{"compound": "ReO3-type tungsten trioxide", "method": "HSE06", "unit-cell parameter a [Å]": 3.790, "density [g/cm3]": 7.072, "mean nearest-neighbour (NN) spacing [Å]": 1.895, "shortest O–X distance (X in the first shell) [Å]": 1.895, "longest O–neighbour distance in the first coordination sphere [Å]": 1.895, "experiment": "a = 3.772 Å (powder); WO3 (monoclinic, P21/c): density = 7.2 g/cm³"}
{"compound": "Ti-Mn-Pd compound TiMnPd6", "space_group": "P4/mmm, No. 123", "system": "at 10 gigapascals", "method": "PBEsol", "unit-cell parameter a [Å]": 3.801, "lattice parameter c [Å]": 7.613, "density [g/cm3]": 11.20, "mean nearest-neighbour (NN) spacing [Å]": 2.682, "mean distance d_avg of the 12 nearest atoms from the Ti site [Å]": 2.683}
{"compound": "ordered Ba0.5Sr0.5AlF5", "space_group": "C2, No. 5", "method": "HSE06", "density [g/cm3]": 3.561, "mean nearest-neighbour (NN) spacing [Å]": 1.898, "unit-cell parameter a [Å]": 9.213, "lattice constant b [Å]": 6.772, "lattice parameter c [Å]": 7.678, "conventional unit-cell parameter β [degrees]": 114.1}
{"compound": "Mg-Pd-Pt compound MgPd4Pt4", "space_group": "I4/mmm, No. 139", "system": "same cell size and shape as MgPd4Au4", "method": "vdW-DF2", "calculated VBM–CBM gap [eV]": 0.0}
{"compound": "hafnium nickel silicide HfNiSi2", "space_group": "Cmcm, No. 63", "method": "r2SCAN", "bulk modulus B0 [GPa]": 175}
{"compound": "BaAl2ZrO6", "space_group": "P4/mmm", "system": "at 20 GPa", "method": "optB88-vdW", "volume per atom [Å³ per atom]": 10}
{"compound": "Ga8N3As4Sb", "space_group": "P3m1", "method": "PBEsol", "E_form [eV/atom]": 0.0}
{"compound": "cadmium mercury zinc sulfide Cd4HgZnS6", "space_group": "P3m1, No. 156", "system": "same cell size and shape as Cd4HgZnSe6", "method": "PET-OMAD-S (machine-learned potential)", "bulk modulus B0 [GPa]": 33}